ThFeCo4Si3 [P4/mmm] by r2SCAN meta-GGA → bulk modulus K 180 GPa
LaNi2SnSb [P4/nmm] by r2SCAN meta-GGA → calculated energy gap 0.00 eV
CaV2O6 [C2/m] by HSE06 hybrid DFT → calculated minimum direct band gap 4.24 eV
Sc1 Sn1 Zr2 (110) [Cmcm, no. 63] by r2SCAN meta-GGA → surface energy per unit area 1.41 J m⁻²
K1 O6 Os2 [I4₁22, no. 98] by r2SCAN+rVV10 → bulk modulus K 127 GPa; vs experimental value: K1 O6 Os2 (Fd-3m): bulk modulus 154 GPa (295 K, synchrotron powder XRD in a diamond anvil cell to 32.5 GPa)
As1 Ga1 S1 Zn1 [R3m, no. 160], Li dopant on a Ga site (Li_Ga) by the study of a defect (r2SCAN, against HSE06's band edges) → defect formation enthalpy at mid-gap EF under the growth conditions most favourable to the defect 1.40 eV
As1 Be1 Zr2 (10-1) [P2₁/m, no. 11] by r2SCAN meta-GGA → surface energy per unit area 2.01 J m⁻²
ZrTa2Al4 [I4/mmm] by r2SCAN meta-GGA → E_f -0.42 eV atom⁻¹
NiRh3Zn4 [P4/mmm] by RPBE → E_ads(H) from RPBE -0.50 eV, RPBE-calculated adsorption energy E_ads for OH 0.20 eV, DFT-RPBE adsorption energy of atomic hydrogen minus that of OH -0.69 eV
Cd5 Se4 Te1 [R3m, no. 160] by r2SCAN+rVV10 → calculated minimum direct band gap 0.44 eV; vs experimental value: CdSe0.8Te0.2 (alloy, P63mc): band gap 1.56 eV (film, optical absorption)
O8 Sr1 Zn7 (11-20) [P3m1, no. 156] by the study of adsorption in HSE06 (starting from r2SCAN's structures) → DFT-HSE06 adsorption energy of atomic hydrogen 0.47 eV
Ni5 Pt2 (111) [C2/m, no. 12] by r2SCAN meta-GGA → workfunction 4.66 eV
Co1 Ge1 La1 N1 (001) [P4/nmm, no. 129] by RPBE (remark: on the LaN side of (001), next to La and N) → dissociative adsorption barrier of gas-phase H₂ (RPBE) 0.17 eV, DFT-RPBE transition state energy for dissociative chemisorption of H₂ 0.17 eV, final-state energy EFS for H₂ dissociation (adjacent fragments, RPBE) -0.42 eV
Al1 C1 Ta3 [Cmcm, no. 63], interstitial F atom (Fᵢ) by r2SCAN meta-GGA → binding energy (BE) of one additional F atom 1.39 eV, excess volume of the cell with one added F atom over the pristine cell 8.1 Å^3, change in total magnetic moment of the cell on adding one F atom 0.00 Bohr magnetons
Cu2 Ga1 Te3 (130) [Imm2, no. 44] by r2SCAN+rVV10 → workfunction 5.23 eV
Ni1 P1 Sm1 (10-14) [P6₃/mmc, no. 194], spin-restricted by r2SCAN meta-GGA → workfunction 3.42 eV
R-diniobium pentoxide (111) by r2SCAN meta-GGA → surface energy per unit area 0.81 J m⁻²
Cu3 Li1 O6 Ru2 [C2/m, no. 12] by r2SCAN meta-GGA → E_f -1.06 eV atom⁻¹
Cd2 Hg1 Se1 Te2 [Cm, no. 8] by r2SCAN+rVV10 → density 6.47 g/cm3, ΔE vs. competing phases 23 meV/atom, E_coh 2.30 eV atom⁻¹
Hf1 Rh1 Si1 (001) [Pnma, no. 62] by r2SCAN meta-GGA → workfunction 4.40 eV
Zr4BN3 [C2/m] by r2SCAN meta-GGA → E_f -1.64 eV atom⁻¹
O15 Rb2 Si6 Ti1 [Cc, no. 9] by r2SCAN meta-GGA → atomic volume 14.3 Å³ per atom; vs experimental value: volume 14.15 Å³/atom (diffraction)
Cr8 Rh1 [I4/mmm, no. 139] by r2SCAN meta-GGA → density 7.25 g/cm3, ΔE vs. competing phases 54 meV/atom, E_coh 3.68 eV atom⁻¹, D(EF) 0.64 per eV per atom
Ga2 Mg3 Se6 [C2, no. 5] by r2SCAN+rVV10 → atomic volume 25.6 Å³ per atom
PtSi3P2 [P1] by r2SCAN+rVV10 → E_f -0.46 eV atom⁻¹
As1 Cu1 Ge1 S1 [R3m, no. 160] by r2SCAN+rVV10 → atomic volume 19.8 Å³ per atom
As2 Mg1 O6 [P-31m, no. 162] by HSE06 hybrid DFT → calculated minimum direct band gap 5.62 eV, density 5.02 g/cm3, ΔE vs. competing phases -38 meV/atom
Si2 Te1 [I-42m, no. 121] by r2SCAN+rVV10 → magnetic moment 0.00 μ_B/atom
Ga1 Hf2 N1 [P6₃/mmc, no. 194] by DFT (PBEsol) → atomic volume 15.1 Å³ per atom
tI32-BaGe₃ by r2SCAN+rVV10 → bulk modulus K 51 GPa
TiCoSi [Pnma], (210) surface by r2SCAN meta-GGA → workfunction 4.61 eV
Ho1 O9 Ta3 [P2₁/m, no. 11] by r2SCAN meta-GGA → density 8.86 g/cm3, ΔE vs. competing phases 1 meV/atom